Calculated properties

* YCuIn intermetallic in P-62m: DFT-r2SCAN (remark: without LO-TO splitting) ω_max(Γ) 176 1/cm
* vanadium oxide V2O5 in Fdd2: DFT-r2SCAN maximum polar LO phonon wavenumber 1105 1/cm
* RuSeS in P213, temperature: 300 K: DFT-r2SCAN wavenumber below which modes carry 50% of the heat in a polycrystal with 100 nm grains 106 1/cm, wavenumber below which modes carry 90% of the heat in a polycrystal with 100 nm grains 173 1/cm
* Ba2Ca2P2Se in I4/mmm: HSE06+SOC intrinsic Seebeck coefficient at 600 K with DOS scattering -707 μV/K, intrinsic Seebeck coefficient at 900 K with DOS scattering -488 μV/K
* cadmium arsenide CdAs2 in I4122: r2SCAN+rVV10 and r2SCAN electron Fröhlich parameter α_e 0.414, electron polaron binding energy 5.6 meV, electron polaron effective mass 0.24 m_0, hole polaron coupling constant (Froehlich alpha) 0.373, binding energy E_pol of a hole polaron 5.1 meV, m* (hole polaron) 0.22 m_0
* YAgSe2 in P212121: r2SCAN+SOC intrinsic Seebeck coefficient at 900 K with DOS scattering 643 μV/K
* magnesium beryllium telluride MgBeTe2 in I-42d, temperature: 300 K: r2SCAN+rVV10 phonon frequency at which cumulative κ_lat reaches 50% of the total 48 1/cm, phonon frequency at which cumulative κ_lat reaches 90% of the total 97 1/cm
* LaGaTe2 in P21/m: r2SCAN+rVV10 (remark: without LO-TO splitting) ω_max(Γ) 189 1/cm
* scandium telluride Sc2Te3 in Immm, temperature: 600 K: r2SCAN+rVV10 phonon frequency at which cumulative κ_lat reaches 50% of the total 46 1/cm, phonon frequency at which cumulative κ_lat reaches 90% of the total 114 1/cm
* VP2S6 in P1, temperature: 600 K: r2SCAN+rVV10 heat-carrier mean free path (median) 25 nm, median v_g of heat-carrying phonons 3.1 km s⁻¹, median phonon scattering time for heat-carrying modes 7.5 ps
* CaAu2GeS4 in I222: r2SCAN and r2SCAN+rVV10 maximum polar LO phonon wavenumber 390 1/cm
* Cu4ZnFeGe2S8 in Amm2: DFT-r2SCAN average self-force constant of Cu 71 N/m, average self-force constant of Zn 100 N/m, average self-force constant of Fe 128 N/m, average self-force constant of Ge 224 N/m, average self-force constant of S 158 N/m
* molybdenum telluride MoTe2 in P-6m2: r2SCAN+rVV10 (remark: without LO-TO splitting) ω_max(Γ) 292 1/cm [experimental value: MoTe2 (P63/mmc): highest zone-centre phonon = 290 cm⁻¹ (micro-Raman)]
* ZnSnTeO6 in P321: DFT-r2SCAN average self-force constant of Zn 104 N/m, average self-force constant of Sn 418 N/m, average self-force constant of Te 756 N/m, average self-force constant of O 245 N/m
* CsFe(HPO4)F2 in C2221: r2SCAN+U and HSE06 elastic modulus c11 90.1 GPa, elastic modulus c12 31.0 GPa, elastic modulus c13 32.8 GPa, elastic modulus c22 68.6 GPa, elastic modulus c23 34.5 GPa, elastic modulus c33 102 GPa
* Ag4HgGe2S7 in Cc: DFT-r2SCAN V/N 23 Å³/atom [experimental value: volume = 22.32 Å³/atom (diffraction)]
* orthorhombic SrHfO3 in Pnma, electron transport: HSE06+SOC (PF/τ)_max (300 K) 8.2 ×10¹⁰ W/(m K² s), (PF/τ)_max (600 K) 29 ×10¹⁰ W/(m K² s), (PF/τ)_max (900 K) 57 ×10¹⁰ W/(m K² s)
* barium calcium sulfide Ba3CaS4 in Cmmm: r2SCAN+rVV10 one-dimensional rms displacement of Ba atoms at 298 K 0.096 Å, one-dimensional rms displacement of Ca atoms at 298 K 0.110 Å, one-dimensional rms displacement of S atoms at 298 K 0.105 Å
* CaNi2Fe(PO4)3 in Imma: r2SCAN+U and PBEsol+U maximum polar LO phonon wavenumber 1168 1/cm
* lanthanum lutetium oxide LaLuO3 in R-3c: DFT-r2SCAN V/N 15 Å³/atom
* Bi2O2Se in I4/mmm: DFT-r2SCAN c_v at 298 K 0.212 J/g·K
* lenaite (AgFeS2): DFT-r2SCAN nearest-neighbour bond length d(Fe–S) 2.24 Å, nearest-neighbour bond length d(Ag–S) 2.54 Å
* copper magnesium indium sulfide CuMg2InS4 in I-42m: DFT-r2SCAN one-dimensional rms displacement of Cu atoms at 298 K 0.135 Å, one-dimensional rms displacement of Mg atoms at 298 K 0.111 Å, one-dimensional rms displacement of In atoms at 298 K 0.105 Å, one-dimensional rms displacement of S atoms at 298 K 0.103 Å
* Sr3B2S6 in C2/c: DFT-r2SCAN c_v at 298 K 0.481 J/g·K
* sodium mercury chloride NaHgCl3 in Pnma, valence-band holes: r2SCAN+SOC absolute Seebeck coefficient S(T = 600 K) at doping level N = 1e+18 cm⁻³ 724 μV/K, absolute Seebeck coefficient S(T = 600 K) at doping level N = 1e+19 cm⁻³ 526 μV/K, absolute Seebeck coefficient S(T = 600 K) at doping level N = 1e+20 cm⁻³ 328 μV/K, absolute Seebeck coefficient S(T = 600 K) at doping level N = 1e+21 cm⁻³ 143 μV/K
* AlF3 in Cmcm: DFT-r2SCAN r.m.s. amplitude of vibration of aluminum parallel to the a axis at 298 K 0.064 Å, b-axis RMS displacement of Al at 298 K 0.064 Å, rms vibrational amplitude of aluminum in the c direction at 298 K 0.062 Å, r.m.s. amplitude of vibration of fluorine parallel to the a axis at 298 K 0.089 Å, b-axis RMS displacement of F at 298 K 0.089 Å, rms vibrational amplitude of fluorine in the c direction at 298 K 0.091 Å
* Li3VO4·6H2O in R3, electrons: r2SCAN+SOC (remark: The electrons are so heavy that they may hop rather than move in bands, which the calculation assumes) absolute Seebeck coefficient S(T = 300 K) at doping level N = 1e+18 cm⁻³ -800 μV/K, absolute Seebeck coefficient S(T = 300 K) at doping level N = 1e+19 cm⁻³ -601 μV/K, absolute Seebeck coefficient S(T = 300 K) at doping level N = 1e+20 cm⁻³ -403 μV/K, absolute Seebeck coefficient S(T = 300 K) at doping level N = 1e+21 cm⁻³ -204 μV/K
* silver copper sulfide AgCuS in Pnma, electron transport: HSE06+SOC (PF/τ)_max (300 K) 22 ×10¹⁰ W/(m K² s), (PF/τ)_max (600 K) 54 ×10¹⁰ W/(m K² s), (PF/τ)_max (900 K) 82 ×10¹⁰ W/(m K² s)
* hafnium titanium nitride HfTiN2 in I41/amd: DFT-r2SCAN superconducting pairing gap 2.5 meV, superconducting gap spread 40 %, London penetration length 38 nm, SC coherence length (ξ) 32 nm, electronic heat capacity coefficient renormalised by electron-phonon coupling 7.1 mJ/(K² mol of formula units), density of states at the Fermi level for both spins 0.38 per eV per atom
* HfZr3N in Pm-3m: PBEsol+SOC TCR at room temperature 0.36 % per K, specific electrical resistance at 77 K 4.4 micro-ohm cm, 8 nm wire resistivity at room temperature along the best of three axes 37 micro-ohm cm, 300 K current-weighted mean free path of conduction electrons 4.1 nm, Drude relaxation time at room temperature 9.2 fs, electronic thermal conductivity from the Wiedemann–Franz law at room temperature 27 W/m·K
* KClO3 in Pnma: DFT-r2SCAN (remark: without LO-TO splitting) ω_max(Γ) 1006 1/cm [experimental value: KClO3 (P21/m): highest zone-centre phonon = 982 cm⁻¹ (Raman)]
* platinum silicide Pt6Si5 in P21/m: DFT-PBEsol TCR at room temperature 0.35 % per K, specific electrical resistance at 77 K 8.9 micro-ohm cm, 8 nm wire resistivity at room temperature along the best of three axes 30 micro-ohm cm, 300 K current-weighted mean free path of conduction electrons 8.3 nm, Drude relaxation time at room temperature 12 fs, electronic thermal conductivity from the Wiedemann–Franz law at room temperature 17 W/m·K